DFT results

* rutile TiO2(100) surface [P42/mnm], film thickness 9.2 Å: DFT (LDA) ionisation energy 7.97 eV [measured: TiO2 (P42/mnm): ionisation energy = 7.67 eV (single crystal, (110) face, UPS work function plus XPS valence-band edge)]
* ordered Sn0.5Ge0.25Si0.25 [P3m1], neutral tin-site vacancy (site 3 of 4), 32 atoms per supercell, pure elements as reference: SevenNet-0 (machine-learned potential) formation energy E_f 1.85 eV
* Hf2ZrS3Se3 [Cm]: HSE06@PBE calculated energy band gap 1.31 eV
* Hf4Zr3IrSi8 [Pm]: AM05 average DOS within approximately ±0.4 eV of the Fermi level 0.412 states/eV per atom
* WMoS3Se [P3m1]: PBE+D3(BJ) lattice constant a 3.182 Å, c 24.56 Å
* CoSi2, (110)-oriented film, t ≈ 10 Å, outermost Co atoms replaced with Mo: DFT-PBE WF 4.78 eV
* Zr2VN3(10-10) surface [P-3m1], film thickness 10.9 Å: DFT-PBE (remark: doubtful) average DOS within approximately ±0.2 eV of the Fermi level 0.446 states/eV per atom
* B4 MgO(10-10) surface, film thickness 5.7 Å: TPSS ionisation energy 5.55 eV [measured: MgO (Fm-3m): ionisation energy = 6.7 eV (MIES)]
* ordered Sn0.5Si0.5O2 [I41/amd]: HSE06@PBE calculated energy band gap 3.74 eV
* Ti2NCl(11-20) surface [P-6m2], film thickness 9.0 Å: DFT (LDA) (remark: doubtful: it includes the strain energy of another functional's geometry) surface energy γ 1.46 J m⁻²
* L12 PdPt3: DFT-PBE lattice constant a 3.956 Å, density 18.56 g/cm³, mean NN distance 2.797 Å, shortest nearest-neighbor distance 2.797 Å
* ordered In0.5Ga0.5S(100) surface [Pmn21], film thickness 5.7 Å: WC ionisation energy 5.60 eV
* wurtzite HgS(11-20) surface, film thickness 6.2 Å: DFT-HSE06 (remark: doubtful: the cells may differ in a second way, such as a distortion that only some of them made, so their differences needn't come from the stated change) EA 3.19 eV
* AuGa2 [I4/mcm]: DFT-PBE density 9.959 g/cm³, mean NN distance 2.658 Å, lattice constant a 6.333 Å, c 5.595 Å, average distance d_avg from Ga to the 15 nearest atoms 3.178 Å
* CaPd2As2(100) surface [I4/mmm], film thickness 8.6 Å: DFT-PBEsol WF 4.20 eV
* Cu3Ni [Pm-3m]: DFT-PBE density 8.884 g/cm³, mean NN distance 2.545 Å, lattice constant a 3.599 Å, average distance d_avg from Ni to the 12 nearest atoms 2.545 Å, average distance d_avg from Cu to the 12 nearest atoms 2.545 Å
* ZrN(10-10) surface [P63/mmc], film thickness 10.9 Å: DFT (LDA) WF 3.60 eV [measured: ZrN (Fm-3m): work function = 3.9 eV]
* wurtzite ZnO(11-20) surface [P63mc], film thickness 4.9 Å: DFT (LDA) EA 4.89 eV [measured: electron affinity = 4.38 eV ((11-20) face)]
* ordered AlTe0.5Se0.5, lead substitutional on aluminum (next to 1 Al and 3 Te) in a sheet, 1 out of 18: revPBE+D3 (remark: doubtful: the moment doesn't fit the electron count, so bands are partly filled on this k-mesh) cell spin magnetic moment 0.500 Bohr magnetons, maximum local spin moment 0.063 Bohr magnetons
* LaSbTe [P4/nmm]: DFT-PBE (remark: doubtful) average DOS within approximately ±0.2 eV of the Fermi level 0.210 states/eV per atom
* Si4Ge3C [P-43m], Mg substituting for Si, 1 in 16: AM05 (remark: doubtful: it includes the strain energy of another functional's geometry) energy of substitution 0.39 eV
* NaLaOSe [R3m]: DFT-PBE lattice constant a 4.007 Å, c 19.52 Å
* ordered Ge0.5Si0.5O2(010) surface [Cmmm], film thickness 12.3 Å: rigid-ion Morse (force field) surface energy γ 1.85 J m⁻²
* TiGaAl [I41md], neutral aluminum-site vacancy (next to 2 Al, 4 Ga and 6 Ti), 24 atoms per supercell, pure elements as reference: DFT-PBEsol formation energy E_f 1.96 eV
* rock-salt TlBr [Fm-3m]: DFT-PBEsol cell volume per atom 35.2 Å3/atom [measured: TlBr (Pm-3m): volume = 31.52 Å³/atom (diffraction)]
* ordered Sn0.25Si0.75C(11-20) surface [R3m], film thickness 8.1 Å: DFT-PBE ionisation energy 4.94 eV
* InTe(110) surface [C2/m], film thickness 12.4 Å: DFT-PBE (remark: doubtful: it includes the strain energy of another functional's geometry) surface energy γ 0.08 J m⁻²
* ordered GaTe0.5Se0.5 [R3m], two-dimensional (2D) nanosheet, 2 ML: PBE+D3(BJ) electron effective mass m* 0.14 mₑ
* GeBiSbTe4, sheet: HSEsol calculated energy band gap 0.59 eV
* ordered Hf0.5Zr0.5SeTe [Pm]: DFT (LDA) (remark: doubtful: the k-mesh, or the interpolation on it, may be too coarse) average DOS within approximately ±0.2 eV of the Fermi level 0.216 states/eV per atom
* TiTaW2(010) surface [Cmm2], film thickness 9.2 Å: DFT-PBE mean NN distance 2.722 Å, distance between the top and bottom atomic planes of the slab 6.930 Å, shortest nearest-neighbor distance 2.699 Å
* ZnCl2(100) surface [Pna21], film thickness 9.6 Å: PBE0@PBE ionisation energy 8.60 eV